NaLiGe4O9 (Pca21): theory against experiment

Volume: calculated: HSE06 11.68 Å³/atom; r2SCAN 11.61 Å³/atom | experiment: 11.57 Å³/atom (diffraction)